DFT results

Experimentally, TiO2 (P42/mnm) has a volume of 10.38 Å³/atom (diffraction). With GGA-PBE, we obtain for TiO2 (titanium(IV) oxide) in Pnma a V/N of 17.0 Å^3/atom.
With r²SCAN, we obtain for Ge substituting for B (site 2 of 2) in Al2BAs3 in P3m1 (1 in 6) a lattice parameter a of 3.845 Å, a c lattice constant of 19.12 Å, an average distance from the dopant site to its 4 nearest neighbors of 2.613 Å and a volume change per atom of 2.660 %.